Calculated properties

crystal & symmetry & case & theory & remark & result & lab value \\
\hline
hcp Sc & - & - & vdW-DF3-opt2 & - & total magnetic moment per atom 0.0 μ_B/atom & - \\
rhombohedral NiS & - & - & r2SCAN & - & spin contribution to the Ni magnetic moment 0.57 μ_B & NiS (NiAs type, P63/mmc): ordered moment 1.66 μB (for Ni, 4.2 K, neutron diffraction) \\
MgO & No. 225 & - & r2SCAN0 & - & ωTO(Γ) 414 cm⁻¹ & zone-centre TO phonon 398 cm⁻¹ (rock-salt) \\
SmCrO3 & No. 62 & - & PBE & - & longitudinal acoustic velocity (vL) 6.45 km/s; transverse speed of sound 3.51 km/s; θD 515 K & - \\
antifluorite Na2O & - & - & PBE0 & - & E_form -1.2 eV atom⁻¹ & formation enthalpy -99.4 kcal/mol (anti-fluorite, 298 K) \\
demicheleite-(Cl) (BiSCl) & - & - & r2SCAN & - & atomic volume 27 A^3/atom & volume 25.79 Å³/atom (diffraction) \\
perovskite CaSnO3 & - & - & HSE06+D3 & - & cell length a 5.635 angstrom; b-axis lattice constant 7.819 angstrom; c-axis lattice parameter 5.462 angstrom & a = 3.92 Å (perovskite, cubic or pseudocubic cell, on the paper's own axes) \\
AgAsSe2 & No. 166 & - & LAK & - & E_form 0.0 eV atom⁻¹ & AgAsSe2 (phase not stated): formation enthalpy -0.141 eV/atom (298 K, EMF) \\
ottemannite Sn2S3 & - & - & r2SCANh & - & atomic volume 25 A^3/atom & volume 23.28 Å³/atom (diffraction) \\
HoAu3 & No. 59 & - & revPBE+D3 & - & atomic volume 19 A^3/atom & volume 19.13 Å³/atom (diffraction) \\
B2 RuAl & No. 221 & - & PBE0 & - & cell length a 2.972 angstrom & a = 2.992 Å (diffraction) \\
A15 V3Sn & Pm-3n & - & HSE06, corrected for spin-orbit coupling & - & E_form -0.4 eV atom⁻¹ & formation enthalpy -66.9 kJ/mol, or -0.173 eV/atom (cubic, 298 K) \\
chalcopyrite MnGeAs2 & - & - & r2SCAN0 & - & cell length a 5.868 angstrom; c-axis lattice parameter 11.022 angstrom & - \\
LiCuVO4 & Imma & - & r2SCAN+U, with HSE06's ε∞ & - & low-frequency dielectric constant 12 & static permittivity 7.4 (single crystal, along a, 2 K, linear background of quasi-static polarisation loops) \\
tetragonal CsO2 & - & - & rVV10 & - & spin contribution to the O magnetic moment 0.32 μ_B & - \\
γ-CuCl & - & - & LDA & - & low-frequency dielectric constant 7 & static permittivity 10 \\
half-Heusler TiCoSb & - & - & r2SCANh & - & theoretical bandgap 1.6 eV & - \\
LaOs2 & P63/mmc & - & r2SCAN0 & - & E_form 0.0 eV atom⁻¹ & - \\
MnPSe3 & No. 148 & - & r2SCAN+D4 & - & atomic volume 24 A^3/atom & - \\
α-CoI2 & P-3m1 & - & PBE & - & atomic volume 32 A^3/atom & - \\
Y-CsSnI3 & - & cell and ions relaxed in r2SCAN+rVV10 & G0W0@PBE & - & theoretical minimum vertical gap between the valence and conduction bands 3.27 eV & - \\
BaCuTeF & No. 129 & - & BEEF-vdW & - & cell length a 4.489 angstrom; c-axis lattice parameter 9.587 angstrom & a = 4.43, c = 9.371 Å (cell quoted from ICSD entry 245624) \\
CrAs & Pnma & - & PBEsol & in its own antiferromagnetic order & total magnetic moment per atom 0.0 μ_B/atom & CrAs (zincblende, F-43m): saturation moment per atom 1.5 μB (film, 300 K, epitaxial on GaAs(001), field in plane, SQUID magnetometry) \\
Pb4FeSb6S14 & No. 14 & - & MS2 & - & cell length a 3.888 angstrom; b-axis lattice constant 19.301 angstrom; c-axis lattice parameter 15.667 angstrom; β 90.58 degrees & - \\
CdCl2-type CoCl2 & R-3m & on the r2SCAN+U+rVV10 structure & LAK & - & theoretical minimum vertical gap between the valence and conduction bands 1.84 eV & optical gap 3.35 eV (single crystal, charge-transfer absorption edge) \\
FeBr2 & No. 164 & - & B3LYP & it relaxed far from the starting structure & spin contribution to the Fe magnetic moment 3.62 μ_B & ordered moment 4.2 μB (for Fe, 4.2 K) \\
BiCu3O2(SeO3)2Cl & Pmmn & - & r2SCANh & - & spin contribution to the Cu magnetic moment 0.73 μ_B & - \\
Na2Ta4O11 & No. 167 & - & optB86b-vdW & - & cell length a 6.224 angstrom; c-axis lattice parameter 36.823 angstrom & a = 6.209, c = 36.609 Å (natrotantite) \\
scheelite-type SrMoO4 & - & - & r2SCAN & - & highest Γ-point phonon frequency including LO-TO splitting 917 cm⁻¹ & - \\
orthorhombic YFeO3 & No. 62 & - & r2SCAN & - & cohesive energy (Ec) 6.26 eV atom⁻¹ & - \\
Y3Fe5O12 & Ia-3d & - & HSE06 & - & electronic contribution to the dielectric constant 4.59 & electronic permittivity 5 (garnet, approximate value) \\
sillenite Bi12TiO20 & - & - & r2SCANh & - & C33 130 GPa; C44 22.9 GPa; C66 22.9 GPa & C44 24 GPa (295 K) \\